Calculated properties

* MoSeTe [P-3m1], ultrathin sheet, 2 layers: r²SCAN ionization potential 4.34 eV
* zinc tungstate [P2/c], (001) surface, 7.4 Å film: DFT-LDA ionization potential 7.70 eV
* chalcopyrite silver gallium telluride, (110) surface, 8.9 Å film: GGA-PBEsol ionization potential 5.18 eV
* KNaTe [Pnma], (001) surface, 14.1 Å film: PBE0@PBE ionization potential 4.48 eV
* vacancy-ordered double perovskite rubidium hexabromostannate, (111) surface, 12.7 Å film: GGA-PBE ionization potential 6.39 eV
* stishovite (SiO2) [P42/mnm], (100) surface, 10.5 Å film: LAK ionization potential 9.10 eV [observed: SiO2 (amorphous): ionisation energy 9.4 eV]
* cuprite-type silver(I) oxide, (111) surface, 8.2 Å film: DFT-LDA ionization potential 5.48 eV
* altaite (lead(II) telluride), (001) surface, 9.6 Å film: GGA-PBE ionization potential 4.66 eV [observed: PbTe (Fm-3m): ionisation energy 5 eV (photoemission threshold)]
* monoclinic indium germanate, (110) surface, 15.9 Å film: DFT-LDA ionization potential 7.54 eV
* AlGaO3 [R-3], (0001) surface, 17.7 Å film: GGA-PBEsol ionization potential 6.65 eV
* hafnium orthosilicate [P-421m], (100) surface, 6.7 Å film: HSE ionization potential 8.97 eV
* Na3HF2 [C2/m], (001) surface, 12.7 Å film: GGA-PBEsol ionization potential 4.60 eV
* Si2Sn [I-4m2], (100) surface, 6.1 Å film, hydrogen-capped: r²SCAN ionization potential 4.73 eV
* Te8S [C2], (100) surface, 14.7 Å film: GGA-PBEsol ionization potential 4.70 eV
* CdMnSe2 [R3m], (11-20) surface, 4.3 Å film: GGA-PBEsol ionization potential 4.86 eV
* BiSbSeTe2 [P2/m], sheet, 2 layers: HSE ionization potential 5.05 eV
* Nb2AsP [Imm2], (010) surface, 3.4 Å film: GGA-PBE ionization potential 4.86 eV
* β-platinum diiodide, (001) surface, 13.6 Å film: HSE06@PBE ionization potential 6.37 eV
* orthorhombic cesium lead tribromide, (010) surface, 9.1 Å film: GGA-PBEsol ionization potential 5.92 eV [observed: CsPbBr3 (Pnma): ionisation energy 5.8 eV (film)]
* strontium hafnate [Pnma], (001) surface, 11.5 Å film: r²SCAN ionization potential 6.01 eV
* arsenic tritelluride [C2/m], ultrathin sheet, 3 layers: r2SCAN+D3(BJ) ionization potential 4.86 eV
* CdO3Zn2 [Imm2], (010) surface, 15.0 Å film: GGA-PBEsol ionization potential 6.12 eV
* CaO4Zn3 [Amm2], (010) surface, 11.8 Å film: PBEsol+D3(BJ) ionization potential 5.28 eV
* PS3Sn, Sn-site Ga in a sheet, 1 in 6: HSE06@PBE ionization potential 5.35 eV
* ordered GeS0.2Te0.8 [Cm], (010) surface, 4.1 Å film: GGA-PBE ionization potential 4.51 eV
* wurtzite ZnO [P63mc], (10-10) surface, 11.2 Å film: HSEsol ionization potential 7.04 eV [observed: ionisation energy 8 eV ((10-10) face)]
* BrMoP [R3m], ultrathin sheet, 1 layer: DFT-LDA (remark: doubtful) ionization potential 3.74 eV
* ordered Cd0.4Zn0.6Se0.8Te0.2 [Imm2], (100) surface, 8.5 Å film: LAK ionization potential 5.82 eV
* ordered AlSe0.5S0.5 [R3m], ultrathin sheet, 2 layers: HSE06@PBE (remark: doubtful) ionization potential 6.22 eV
* Mg5O6Zn, (100)-cut slab, about 13 Å thick, with Sn for the outermost Mg: WC ionization potential 4.79 eV
* AsGa2N [R3m], (11-20) surface, 3.6 Å film: r²SCAN ionization potential 5.70 eV
* AsI2KSr2 [P-6m2], (11-20) surface, 4.5 Å film: GGA-PBEsol ionization potential 3.55 eV